Simulation summary

Calculations on ZnGaAlS3O (space group P1) with HSE yield a volume per atom of 18.9 Å^3/atom. With r²SCAN, we obtain for La2Cu2GeZn (space group P-6m2) a volume per atom of 22.2 Å^3/atom. With HSE, we obtain for Fr2CuAgS3O (space group Cm) a volume per atom of 34.9 Å^3/atom. Calculations on BaMgO2 (space group P4/nmm) (under an applied pressure of 16 GPa) with rigid-ion Morse (force field) yield a volume per atom of 13.3 Å^3/atom. In the lab, V3Pt (Pm-3n) shows a volume of 13.89 Å³/atom (diffraction). Calculations on A15 V3Pt (space group Pm-3n) with BLYP yield a volume per atom of 14.5 Å^3/atom. Calculations on Ni3Ga2Zn (space group P-3m1) with r²SCAN yield a volume per atom of 11.8 Å^3/atom. With HSE, we obtain for FeAuF6 (space group R-3) (-0.8% isotropic strain within the (10-10) plane) a volume per atom of 14.4 Å^3/atom. Calculations on MgHg2MnTe4 (space group P-4m2) with r²SCAN (remark: not the ground state) yield a volume per atom of 34.1 Å^3/atom.